HSE06@PBE predicts that the tin dioxide (110) surface (space group I-42d, No. 122) (10.3 Å film) has a calculated Eg^dir of 3.150 eV. Experimentally, bulk SnO2 (rutile, P42/mnm) has a band gap of 3.5 eV. DFT-HSE06 gives a two-dimensional (2D) nanosheet of Hg2SiO4 (space group Fddd, No. 70) (2 layers) a calculated Eg^dir of 4.531 eV. PBE+D3(BJ) predicts that a (100)-oriented surface of In2GaP3 (indium gallium phosphide) (space group I-4m2, No. 119) (8.1 Å film) has a calculated Eg^dir of 1.343 eV. HSE06@PBE predicts that the (010) surface of GeSiO4 (space group Cmmm) (6.1 Å film) has a calculated Eg^dir of 4.512 eV. DFT-r2SCAN predicts that the γ-aluminum hydride (010) surface (3.7 Å film) has a calculated Eg^dir of 3.858 eV. Measurements on bulk AlH3 (R-3c) find an optical gap of 3.72 eV (powder, UV-vis diffuse reflectance absorption edge). DFT-PBE predicts that the (100) surface of In2GaSb3 (space group I-4m2) (4.6 Å film) has a calculated Eg^dir of 0.759 eV. DFT-HSE06 predicts that the (110) surface of MgO (space group Fm-3m) (10.5 Å film) has a calculated Eg^dir of 3.426 eV. When bulk MgO (rock-salt, Fm-3m) is measured, the band gap is 7.8 eV (approximate). BLYP predicts that a two-dimensional (2D) nanosheet of Sb2STe2 (space group R3m, No. 160) (1 layer) has a calculated Eg^dir of 0.908 eV. LAK gives the β-mercury sulfide (110) surface (4.2 Å film) a calculated Eg^dir of 1.512 eV. Experimentally, HgS (F-43m) has an optical gap of 0.54 eV (film, absorption edge from transmission and reflection). HSE06@PBE predicts that the beta-germanium nitride (0001) surface (space group P63/m, No. 176) (7.7 Å film) has a calculated Eg^dir of 2.061 eV. DFT-PBEsol predicts that the scandium aluminate (11-20) surface (space group R3c, No. 161) (10.1 Å film) has a calculated Eg^dir of 3.897 eV. DFT-HSE06 gives the AuCu3OS (11-20) surface (space group R3m, No. 160) (9.8 Å film) a calculated Eg^dir of 1.936 eV. HSE06+D3(BJ) predicts that the zinc blende cadmium oxide (110) surface (7.2 Å film) has a calculated Eg^dir of 1.741 eV. Experiment gives bulk CdO (rocksalt, Fm-3m) a smallest direct gap of 2.3 eV (optical band gap). DFT-PBEsol gives the wurtzite cadmium selenide (10-10) surface (11.2 Å film) a calculated Eg^dir of 1.135 eV. As measured, bulk CdSe (wurtzite, P63mc) has a band gap of 1.73 eV. HSEsol predicts that the ordered AlP0.5Sb0.5 (11-20) surface (space group P3m1, No. 156) (6.1 Å film) has a calculated Eg^dir of 1.448 eV. optB88-vdW predicts that a two-dimensional (2D) nanosheet of ordered W0.5Mo0.5S2 (space group Pmma, No. 51) (2 layers) has a calculated Eg^dir of 1.656 eV. In experiments on bulk W0.5Mo0.5S2 (alloy, P63/mmc), the smallest direct gap is 1.85 eV (photoluminescence). optB88-vdW predicts that a (100)-oriented surface of CsScF4 (cesium scandium fluoride) (space group I-4m2, No. 119) (4.1 Å film) has a calculated Eg^dir of 6.045 eV. DFT-PBE gives a (010) film of InGaAlAs3 (about 10 Å thick ({100} on the underlying tetragonal axes), with P for the outermost As) a calculated Eg^dir of 0.954 eV. HSE06@PBE gives the ordered AlP0.6As0.4 (100) surface (space group Imm2, No. 44) (4.0 Å film) a calculated Eg^dir of 2.936 eV. DFT-PBEsol gives aluminum niobate (space group Pbcn, No. 60) a calculated Eg^dir of 2.851 eV. HSE06@PBE predicts that a two-dimensional (2D) nanosheet of yellow thallium iodide (2 layers) has a calculated Eg^dir of 2.904 eV. Experimentally, bulk TlI (Cmcm) has a band gap of 2.8 eV. AM05 gives Ge2Si3 (space group C2/m) a calculated Eg^dir of 0.831 eV. HSEsol gives the ordered In0.5Ga0.5As (100) surface (space group Pmn21, No. 31) (8.3 Å film) a calculated Eg^dir of 1.677 eV. Measurements on In0.5Ga0.5As (alloy, F-43m) find a band gap of 0.72 eV (polycrystal, 300 K, direct, n = 5e16 to 2.5e18 cm-3, photoconductivity). DFT-HSE06 gives the WZ aluminum arsenide (10-10) surface (10.4 Å film) a calculated Eg^dir of 2.406 eV. When bulk AlAs (zincblende, F-43m) is measured, the smallest direct gap is 2.95 eV (300 K). HSEsol predicts that rhombohedral germanium telluride has a calculated Eg^dir of 0.754 eV. revPBE+D3(BJ) gives chalcopyrite magnesium silicon arsenide a calculated Eg^dir of 1.370 eV. In experiments on it, the band gap is 1.83 eV. DFT-r2SCAN gives a two-dimensional (2D) nanosheet of Ge4SSeTe2 (space group Pm, No. 6) (2 layers) a calculated Eg^dir of 0.435 eV. DFT-HSE06 gives dreyerite (bismuth vanadate) a calculated Eg^dir of 3.822 eV. DFT-HSE06 gives In2GaAs3 (indium gallium arsenide) (space group I-4m2, No. 119) a calculated Eg^dir of 0.633 eV. DFT-PBEsol predicts that Sc2InN3 (scandium indium nitride) (space group I4/mmm, No. 139) has a calculated Eg^dir of 0.480 eV. PBE0@PBE gives a two-dimensional (2D) nanosheet of HfSSe (space group P3m1, No. 156) (3 layers) (remark: doubtful: the k-mesh, or the interpolation on it, may be too coarse) a calculated Eg^dir of 3.179 eV. DFT-r2SCAN predicts that the indium(I) chloride (001) surface (space group Cmcm, No. 63) (6.8 Å film) has a calculated Eg^dir of 2.418 eV.